Na2SeO4 (Fddd) by r²SCAN, on the structure from HSE06, of the electrons alone, at long wavelengths → refractive index n (r2SCAN) 1.531, birefringence Δn (r2SCAN) 0.023; vs lab value: refractive index 1.534 (powder, at 589 nm, greatest principal value, grain immersion)
ordered MgTe0.25Se0.5S0.25 (Pmn21) by r²SCAN, on the structure from r²SCANh, of the electrons alone, at long wavelengths → refractive index n (r2SCAN) 2.091, birefringence Δn (r2SCAN) 0.032